First-principles data

Compound	Space group	System	Theory	Remark	Result	expt.
MoLi2NaF6	R-3	uniaxial strain ∥ [0001]: +1.5%	DFT-LDA	-	maximum local spin moment 2.498 μ_B	-
TiHf2N2	R3m	-	HSE06 hybrid DFT	-	density of electronic states g(E) within roughly 0.2 eV on either side of the Fermi level 0.427 states/eV per atom	-
Al2PtNi	P4/mmm	-	rVV10	without LO-TO splitting	highest phonon wavenumber at q = 0 (without LO–TO splitting) 323 cm^-1	-
ZrGa2Al	I-4m2	-	DFT (PBEsol)	without LO-TO splitting	highest phonon wavenumber at q = 0 (without LO–TO splitting) 277 cm^-1	-
AgInTe2	P-4m2	-	DFT (PBEsol)	-	modulus of rigidity (Hill average) 13.93 GPa; Young's modulus E in the Hill approximation 37.88 GPa; second-order elastic constant C11 66.96 GPa; second-order elastic constant C12 28.48 GPa; second-order elastic constant C13 39.09 GPa; second-order elastic constant C33 56.10 GPa	-
Ru3LiSi2	P4/mmm	-	PET-MAD-S 1.6 (machine-learned potential)	-	modulus of rigidity (Hill average) 94.14 GPa; Young's modulus E in the Hill approximation 235.7 GPa; second-order elastic constant C11 348.8 GPa; second-order elastic constant C12 136.6 GPa; second-order elastic constant C13 76.91 GPa; second-order elastic constant C33 211.2 GPa	-
LiOsF6	R-3	-	DFT (PBEsol)	-	lowest zone-center optical phonon frequency (negative if imaginary) 66.19 cm^-1	-
Zn6SSe2Te3	Pm	-	DFT (PBEsol)	-	volume 24 A^3/atom	-
Zr4ZnGa	I422	-	r2SCAN meta-GGA	-	volume 20 A^3/atom	-
MgScPtCu	F-43m	-	HSE06 hybrid DFT	-	volume 17 A^3/atom	-
Sn2InPd9	P-3m1	-	PET-OMat-S (machine-learned potential)	-	transverse elastic wave velocity in the polycrystal 2.125 km/s; ΘD (elastic) 279.4 K	-
SbPO4	Cmcm	-	DFT (PBEsol)	-	static k value 36	-
Cd3N	P-6m2	-	DFT (PBEsol)	-	density of electronic states g(E) within roughly 0.2 eV on either side of the Fermi level 0.541 states/eV per atom; mean Fermi speed 4.643 10⁵ m/s	-
Sn2Ge7Si3	P3m1	-	r2SCAN meta-GGA	-	lattice parameter a 4.060 Å; lattice constant c 20.16 Å; crystallographic density Dx 4.790 g cm⁻³; mean nearest-neighbor separation 2.455 Å	-
V2YLaO8	I-4	(100) plane strained biaxially by -2%	AM05	-	theoretical energy band gap 2.8 eV	-
FePt	P4/nmm	-	DFT (PBEsol)	without LO-TO splitting	highest phonon wavenumber at q = 0 (without LO–TO splitting) 294 cm^-1	-
Ti2Lu2O7	C2/m	-	SevenNet-0+D3(BJ) (machine-learned potential)	-	incompressibility 128 GPa	-
B1 ZrN	-	(110) plane strained biaxially by -0.8%	DFT (PBEsol)	-	electron-phonon mass enhancement parameter λ 0.675; electronic mean free path ℓ at 300 K 6.280 nm	unstrained ZrN (Fm-3m): electron–phonon coupling constant 0.627 (by McMillan's formula from the critical temperature)
CdSr2P2	P3m1	-	PET-OMat-S (machine-learned potential)	without LO-TO splitting	highest phonon wavenumber at q = 0 (without LO–TO splitting) 228 cm^-1	-
AlIrV6	Pm-3	-	MS-B86bl	-	E_form -0.4 eV/atom	-
ZnSiSbAs	I212121	-	PET-MAD-S 1.6 (machine-learned potential)	-	E_form -0.1 eV/atom	-
AuSbSn	F-43m	-	DFT (PBEsol)	without LO-TO splitting	highest phonon wavenumber at q = 0 (without LO–TO splitting) 100 cm^-1	-
Na2GeBr4	Cmmm	-	TM	-	E_form -1.3 eV/atom	-
BiLuO4	P2/c	-	HSE06 hybrid DFT	doubtful	lowest zone-center optical phonon frequency (negative if imaginary) 35.91 cm^-1	-
BiSb3S6	Cm	-	DFT-LDA	-	volume 24 A^3/atom	-
KF2	R-3m	-	PBEsol+D3	-	volume 20 A^3/atom	-
Ca2O2Cl3	C2/m	-1% uniaxial strain along [100]	DFT (PBEsol)	without LO-TO splitting	highest phonon wavenumber at q = 0 (without LO–TO splitting) 1143 cm^-1	-
MnF3	R-3c	using the CoF3 cell parameters	DFT (PBEsol)	-	theoretical energy band gap 0.0 eV	-
NbCs3O2S2	Imm2	-	r2SCAN meta-GGA	without LO-TO splitting	highest phonon wavenumber at q = 0 (without LO–TO splitting) 826 cm^-1	-
ZrAl2O5	Cmcm	(001) plane strained biaxially by -0.5%	GW (G0W0@r²SCAN)	-	theoretical energy band gap 7.2 eV	-
ordered Mg0.8Zn0.2Se	I-4m2	-	SCAN+rVV10	-	hole eff. mass (directional harmonic avg.) 0.579 mₑ	-
BiCaBS4	C2/m	-	r2SCAN meta-GGA	-	crystallographic density Dx 3.830 g cm⁻³; mean nearest-neighbor separation 2.151 Å; lattice parameter a 13.01 Å; b-axis lattice constant 6.179 Å; lattice constant c 8.792 Å; conventional-cell β 107.7 °	-